| Compound | Symmetry | System | Functional | Remark | Result | experiment |
|---|---|---|---|---|---|---|
| CaB2O4 | I-4, #82 | (100) surface | r2SCAN meta-GGA | - | ionization potential (IP) 7.0 eV | - |
| Hf3Li2N4 | R-3m, #166 | - | r2SCAN meta-GGA | - | enthalpy of formation -1.6 eV atom⁻¹ | - |
| RhAl4F15 | R-3, #148 | (11-20) surface | r2SCAN meta-GGA | - | specific surface energy 1.1 J/m2 | - |
| Zn8RbCsSb2Te6O32 | P-1, #2 | - | r2SCAN meta-GGA | - | average volume per atom 13 A^3/atom | - |
| Hg7MoAs6P6O | P1, #1 | - | r²SCAN+rVV10 | - | bulk modulus 29 GPa | - |
| Bi3La5O12 | P212121, #19 | - | r²SCAN+U | - | enthalpy of formation -2.9 eV atom⁻¹ | - |
| Sn3Pt2Mg | P-4m2, #115 | - | r2SCAN meta-GGA | - | average volume per atom 22 A^3/atom | - |
| MnCu12Sr5Si6Se24 | C2, #5 | - | r²SCANh | - | average volume per atom 23 A^3/atom | - |
| TaNdO4 | P21/c, #14 | - | r2SCAN meta-GGA | 4f levels left out | calculated band-gap energy 4.1 eV | - |
| Ir3Cr | Pm-3m, #221 | (111) surface | r2SCAN meta-GGA | on (111), nearest to Cr and Ir | r2SCAN E_act for H2O_ads dissociation 0.63 eV; r2SCAN transition-state energy for H2O dissociation -0.08 eV; final-state energy for H2O dissociation onto adjacent sites (r2SCAN) -0.83 eV | - |
| ZrLi2O3 | Fddd, #70 | - | PBE0 | - | calculated band-gap energy 6.7 eV | ZrLi2O3 (C2/c): smallest direct gap = 5.5 eV (powder, UV-vis diffuse reflectance) |
| RhPt4 | I4/m | - | r2SCAN meta-GGA | - | highest magnetic moment on any atom 1.01 μ_B; magnetization 0.37 T; magnitude of the spin polarization at the Fermi level 6 %; E(lowest non-FM order) − E(FM) 46 meV per magnetic atom | - |
| Zn3Ba4Si20 | Pm-3n, #223 | (211) surface | r2SCAN meta-GGA | - | specific surface energy 0.9 J/m2 | - |
| MoMgO4 | R-3, #148 | - | r²SCAN+rVV10 | - | bulk modulus 48 GPa | - |
| GaSbSiSe2 | P63mc, #186 | - | r²SCAN+rVV10 | - | density 4.55 g cm⁻³; formation energy ΔE_cp relative to the most competing phases 97 meV/atom; atomisation energy per atom 3.54 eV atom⁻¹ | - |
| CuBaN | C2/c, #15 | - | r2SCAN meta-GGA | - | density 5.76 g cm⁻³; formation energy ΔE_cp relative to the most competing phases -37 meV/atom; atomisation energy per atom 4.06 eV atom⁻¹; Fermi-level density of states 0.02 per eV per atom | - |